Formula, Symmetry, Method, Log moment slope with log volume, Hydrostatic bulk modulus [GPa], observed
CoScSi, Pnma, r2SCAN, 10.3, 125, -
Sc2Fe2GeSiC, Cm, r2SCAN, 1.47, 124, -
Fe4La3Si4, I-43m, r2SCAN, 1.20, 87.8, -
Ni2MnNb, P4/mmm, r2SCAN, 1.55, 175, -
Mn3LaBa4O12, R-3m, r²SCAN+U, 0.48, 109, -
Rh5Cr3, Amm2, r2SCAN, 1.46, 207, -
Al4Mn3Si2, C2, r2SCAN, 3.92, 89.0, -
MnFeNi4, C2/m, r2SCAN, 0.64, 178, -
Co6Ti2B, Fm-3m, r2SCAN, 1.68, 229, -
Ni5Co3, Pmm2, r2SCAN, 0.71, 219, -
Ag2CuSc8, C2/m, r2SCAN, 0.77, 70.7, -
Zn3TaZr4, P4/mmm, r2SCAN, 6.29, 114, -
Zr2Cr3Si, Cmcm, r2SCAN, 1.67, 104, -
FeSb3, Im-3, r2SCAN, 2.56, 71.4, "bulk modulus 86 GPa (skutterudite (CoAs3 type), powder, high-pressure XRD)"
Cr4InCuS8, R3m, r2SCAN, 0.49, 88.1, -
TiLa8, I4/mmm, r2SCAN, 1.47, 25.9, -
Sn2Fe2Sr, Pmmn, r2SCAN, 0.41, 58.0, -
ReInBa2O6, Fm-3m, r2SCAN, 0.07, 162, -
Cr2CoGe, F-43m, r2SCAN, 1.46, 130, -
Pt5Rh4Co, Pmmm, r2SCAN, 4.60, 249, -
AuCoLa2C, P4/mmm, r2SCAN, 2.55, 91.7, -
MgCa4N, Cmcm, r²SCAN+rVV10, -0.48, 31.4, -
Cu3YO4, Pm-3n, r2SCAN, 0.69, 179, -
IrCoZrMg, F-43m, r2SCAN, 1.86, 146, -